DFT results

At the HSE06@PBE level, InNbO4 (Cmmm) (+2% biaxial strain in the (001) plane, other dimensions held) shows a calculated band gap of 3.89 eV. According to LDA, TlP (Pm-3m) has a calculated band gap of 0.00 eV. At the HSE06 level, LiBO2 (P21/c) shows a calculated band gap of 7.56 eV. Experimentally, it has an optical gap of 7.56 eV (vacuum-UV transmission cutoff). At the r2SCAN+rVV10 level, SnPbSTe (Pmn21) shows a calculated band gap of 0.43 eV.